DFT results

CaN2Ti (space group No. 59); r²SCAN+rVV10; average volume per atom: 13.2 Å^3/atom [measured: volume 13.41 Å³/atom (293 K, diffraction)]
Ga6P5SCl (space group Pmn21); r²SCAN+D4; average volume per atom: 21.1 Å^3/atom
CuGaGe2P4 (space group No. 25); hybrid DFT (HSE06); average volume per atom: 19.5 Å^3/atom
CSbSc3 (space group No. 221); DFT (r2SCAN); average volume per atom: 18.4 Å^3/atom
AgLaLi2 (space group No. 63); DFT (r2SCAN); average volume per atom: 23.9 Å^3/atom
Li8Pb5 (space group No. 139); DFT-PBEsol; average volume per atom: 20.2 Å^3/atom
Cl3LiPb (space group No. 161); DFT (r2SCAN); average volume per atom: 24.6 Å^3/atom
BaH3Na (space group No. 221); DFT (r2SCAN); average volume per atom: 15.3 Å^3/atom
LiHF2 (lithium bifluoride) (space group No. 58); DFT (r2SCAN); average volume per atom: 7.8 Å^3/atom
SnIr2Se3 (space group Pm); r²SCAN+rVV10; average volume per atom: 19.9 Å^3/atom
Li5Sr (space group No. 191); DFT-PBEsol; average volume per atom: 26.3 Å^3/atom
F24In9Ta4 (space group No. 147), NSP calculation; r²SCAN+rVV10; average volume per atom: 18.5 Å^3/atom